compound & symmetry & system & theory & remark & result & lab value \\
\hline
HfLu$_{2}$MgO$_{6}$ & #148 & - & mBJ & - & effective mass of electrons 0.70 m_0 & - \\
B1 niobium(IV) carbide & - & +1.8% shear strain between [110] and [001] & PET-OMat-S (machine-learned potential) & - & E(ε) − E(0) 1.230 meV/atom; shearing stress (τ) 1.986 GPa & - \\
r-boron nitride & - & at 1.5 GPa & DFT-HSE06 & - & calculated E$_{g}$^dir 6.138 eV & BN (hexagonal (layered), P63/mmc): smallest direct gap = 6.42 eV (film, 300 K, photocurrent excitation spectroscopy) \\
MoTiSe$_{2}$Te$_{2}$ & #187 & - & rVV10 & - & density of electronic states g(E) within roughly 0.2 eV on either side of the Fermi level 0.421 states/eV per atom & - \\
Sn$_{2}$Hf$_{2}$Se$_{5}$S$_{3}$ & #8 & - & HSE06+D3(BJ) & doubtful & effective mass of electrons 0.49 m_0 & - \\
AgAl3 & Pmmm & - & EAM (force field) & - & atomic volume 16.7 Å^3/atom & - \\
WZ indium(III) phosphide & - & - & GLLB-SC & - & calculated band gap 1.45 eV & InP (P63mc): band gap = 1.42 eV (nanostructure, 300 K, photoluminescence) \\
Al$_{2}$BiLaO$_{6}$ & #107 & - & DFT-PBEsol & - & atomic volume 10.8 Å^3/atom & - \\
L12 Rh$_{3}$Sc & - & - & vdW-DF3-opt2 & - & lowest optical-branch frequency at the BZ center (negative for an imaginary mode) 153.2 cm-1 & - \\
AlInY$_{2}$N$_{4}$ & #156 & - & PET-OMAD-S (machine-learned potential) & - & atomic volume 15.4 Å^3/atom & - \\
SnZnCdSe$_{4}$ & #82 & +2% biaxial strain in the (001) plane & DFT-HSE06 & - & calculated band gap 1.76 eV & - \\
CoFeVGe & #216 & on the lattice of VFeCoSi & PBEsol+SOC & - & density of electronic states g(E) within roughly 0.2 eV on either side of the Fermi level 0.540 states/eV per atom; maximum spin magnetic moment on a single atom 1.009 μ_B; largest single-atom μ$_{orb}$ (magnitude) 0.024 μ_B & - \\
D019 GaFe$_{3}$ & - & - & DFT-HSE06 & doubtful & lowest optical-branch frequency at the BZ center (negative for an imaginary mode) 85.58 cm-1 & - \\
Ga2PAs & Pmn21 & - & GFN1-xTB (tight binding) & - & atomic volume 23.2 Å^3/atom & - \\
TaMn & Pm-3m & - & DFT (LDA) & - & density of electronic states g(E) within roughly 0.2 eV on either side of the Fermi level 0.279 states/eV per atom; ⟨v$_{F}$⟩ 6.537 10⁵ m/s & - \\
AlBAs$_{2}$ & #160 & -3% uniaxial strain along [1-100], other dimensions held & DFT-PBEsol & - & lowest optical-branch frequency at the BZ center (negative for an imaginary mode) 80.11 cm-1 & - \\
CdCu$_{2}$GeSeTe$_{3}$ & #8 & +1.5% biaxial strain in the (001) plane & DFT-HSE06 & - & calculated band gap 0.66 eV & - \\
BiBa$_{2}$K$_{2}$Sb & #115 & -2.25% biaxial strain in the (100) plane, other dimensions held & DSH & - & calculated band gap 1.95 eV & - \\
ZnCdS$_{2}$ & #160 & - & Stillinger-Weber (force field) & - & lowest optical-branch frequency at the BZ center (negative for an imaginary mode) 64.53 cm-1 & - \\
MoTiSi$_{2}$ & #12 & - & DFT-HSE06 & - & calculated band gap 0.00 eV & - \\
GaZnAu$_{2}$Sr & #119 & - & vdW-DF-cx & - & density of electronic states g(E) within roughly 0.2 eV on either side of the Fermi level 0.465 states/eV per atom & - \\
Al$_{2}$InLi$_{3}$Se$_{6}$ & #82 & - & DFT-PBEsol & - & highest zone-center phonon frequency of the computed cell 395.0 cm-1; m$_{h}$* (harmonic average over directions) 0.553 m_0 & - \\
Ga$_{2}$Al$_{2}$P$_{3}$As & #156 & - & DFT-HSE06 & - & ρ 3.561 g/cm³; mean NN distance 2.383 Å; cell parameter a 3.894 Å; unit-cell edge length c 12.82 Å; average Ga-site bond length (4 nearest neighbors) 2.381 Å & - \\
TiRu$_{2}$Hf & #123 & on the lattice of HfRu2In & DFT-r2SCAN & - & density of electronic states g(E) within roughly 0.2 eV on either side of the Fermi level 0.214 states/eV per atom; ⟨v$_{F}$⟩ 6.526 10⁵ m/s; orientationally averaged unscreened plasma frequency 4.047 eV; intraband plasma frequency ω$_{p}$ (E ∥ ab) 4.081 eV; c-axis Drude plasma frequency 3.978 eV; product of resistivity and electron mean free path, averaged over directions 21.23 10⁻¹⁶ Ω m² & - \\
CuSrSeF & #129 & +2% uniaxial strain along [110], other dimensions held & PET-OMAD-S (machine-learned potential) & without LO-TO splitting & maximum zone-center phonon frequency (no LO-TO splitting) 292 cm-1 & - \\
indium(II) sulfide & #58 & +0.5% biaxial strain in the (100) plane & DFT-PBEsol & without LO-TO splitting & maximum zone-center phonon frequency (no LO-TO splitting) 315 cm-1 & unstrained InS (Pnnm): highest zone-centre phonon = 317.6 cm⁻¹ (single crystal, 300 K, Raman scattering) \\
zinc zirconate & #148 & - & DSH & - & calculated band gap 6.71 eV & - \\
Bi$_{2}$Cd$_{2}$NaK & #99 & on the lattice of KNaMg2Bi2 & AM05 & - & density of electronic states g(E) within roughly 0.2 eV on either side of the Fermi level 0.108 states/eV per atom & - \\
Cd4Hg2Se2TeS3 & C2 & - & DFT-PBEsol & - & lowest optical-branch frequency at the BZ center (negative for an imaginary mode) 20.14 cm-1 & - \\
Sn$_{2}$HgMgP$_{4}$ & #82 & -0.8% uniaxial strain along [001] & DFT-HSE06 & without LO-TO splitting & maximum zone-center phonon frequency (no LO-TO splitting) 368 cm-1 & - \\
B2 PdAl & Pm-3m & +3.38% shear strain between [110] and [001] & HSEsol & without LO-TO splitting & maximum zone-center phonon frequency (no LO-TO splitting) 261 cm-1 & - \\
TaLuSe$_{4}$ & #13 & -3% uniaxial strain along [010] & DFT-HSE06 & - & calculated band gap 1.19 eV & - \\